DD-r2SCANH run on CsLaLuF7 [Amm2] finished: calculated direct band gap = 11.49 eV
r2SCAN run on Al5AsNP3 [#160] finished: atomic volume = 18.8 Å3/atom
HSE06 run on MoPtTe4 [#164] finished: magnetic moment per atom = 0.40 μB/atom
SG4 run on Cs4BeBi2 [R-3m] finished: formation energy = -0.23 eV/atom
PET-OMAD-S (machine-learned potential) run on Ag2CdGeTe2Se2 [C2], +1.5% biaxial strain in the (100) plane, other dimensions held finished: strain energy = 3.813 meV per atom, average in-plane stress (tensile positive) = 1.390 GPa
HSE06+D3 run on Br8HfZr3 [#160], on the lattice of HfZr3Cl8 finished: calculated direct band gap = 0.934 eV
HISS run on AsCdGaS [#160] finished: electron effective mass = 0.10 mₑ
PBEsol run on Ni6TiZn [#65], on the lattice of ZrTiNi6 finished: magnetic moment per atom = 0.11 μB/atom
HSE06 run on Ga3In2As4Sb [Imm2] finished: atomic volume = 26.3 Å3/atom
r2SCAN+D3(BJ) run on zinc aluminate spinel [#227], -1.5% uniaxial strain along [111] finished: atomic volume = 9.3 Å3/atom; vs measured: unstrained ZnAl2O4 (Fd-3m): volume = 9.44 Å³/atom (diffraction)
mBEEF run on modified-fluorite ruthenium(IV) oxide finished: mean density of states in a window of roughly ±0.4 eV centred on E_F = 0.499 states/eV per atom
r2SCAN run on Ag2CuPS4 [#82] finished: hole conductivity effective mass (directional harmonic mean) = 0.899 mₑ
PET-OMAD-S (machine-learned potential) run on HgSSeZn [#160], -1% biaxial strain in the (0001) plane finished: softest optical mode frequency at q = 0 (negative if unstable) = 21.55 cm^-1
HSE12 run on CuGeP2 [I-42d] (remark: without LO-TO splitting) finished: highest phonon wavenumber at q = 0 (without LO–TO splitting) = 376 cm^-1
PBEsol run on Rb2NaAgTiSe4 [C222], at 4 GPa (remark: doubtful) finished: ε_∞ (isotropic average) = 5.511, orientationally averaged refractive index in the long-wavelength limit = 2.348
PBEsol on HSE06 bands + SOC run on 3R-MoSSe [#160], +0.75% biaxial strain in the (0001) plane finished: μ_n (300 K, normal to strain plane) = 1.529 cm2/V·s, one-third of the trace of the hole mobility tensor at 300 K = 225.3 cm2/V·s, mean in-plane hole mobility at 300 K (plane of strain) = 284.3 cm2/V·s, component of the hole mobility tensor normal to the strained plane at 300 K = 107.5 cm2/V·s
MACE-MPA-0 (machine-learned potential) run on TiTaCr4 [F-43m] finished: atomic volume = 13.7 Å3/atom
HSE06 run on CaFe2NSi2 [#139] finished: compression modulus = 109 GPa
MS0 run on WMo2S2Se4 [Cm] finished: calculated bandgap = 1.15 eV
r2SCAN run on Li2P2Zr [#164] finished: mean density of states in a window of roughly ±0.2 eV centred on E_F = 0.051 states/eV per atom
r2SCAN run on L21 Co2GeMn, -4.5% biaxial strain in the (001) plane (remark: without LO-TO splitting) finished: highest phonon wavenumber at q = 0 (without LO–TO splitting) = 302 cm^-1
WC run on Mg5Sr [#216] finished: mean density of states in a window of roughly ±0.2 eV centred on E_F = 0.555 states/eV per atom
PBEsol run on Mo2PtRh [#47] finished: atomic volume = 14.6 Å3/atom
PET-OMat-S (machine-learned potential) run on Cs2CdSnBr6 [Fm-3m] (remark: without LO-TO splitting) finished: highest phonon wavenumber at q = 0 (without LO–TO splitting) = 156 cm^-1
PBEsol run on NbVSe5 [C2] finished: avg. distance from Nb to its 6 NNs = 2.557 Å, avg. distance from V to its 6 NNs = 2.442 Å
HSEsol run on CMoNTa [#157] finished: calculated bandgap = 0.00 eV
PBEsol run on C3HfSn2 [#156] finished: softest optical mode frequency at q = 0 (negative if unstable) = 69.19 cm^-1, ε_∞ (isotropic average) = 10.83, orientationally averaged refractive index in the long-wavelength limit = 3.291
r2SCAN+rVV10+SOC run on Cl6MgSrTl2 [#148] finished: formation energy = -1.97 eV/atom
r2SCAN run on Ga5InP5Sb [#156], -1.2% biaxial strain in the (0001) plane finished: unit-cell edge length a = 3.926 Å, lattice parameter c = 19.83 Å, density = 4.644 g cm⁻³, average nearest-neighbour interatomic distance = 2.392 Å, d_min(In–first shell) = 2.480 Å, maximum first-shell bond length around indium = 2.553 Å
r2SCAN run on As4Ga5In2P3 [#160] finished: electron effective mass = 0.07 mₑ
N12 run on Ge3IrSr [#107] finished: calculated bandgap = 0.00 eV
HLE16 run on Cd6HfO8 [Fm-3m] finished: hole conductivity effective mass (directional harmonic mean) = 1.203 mₑ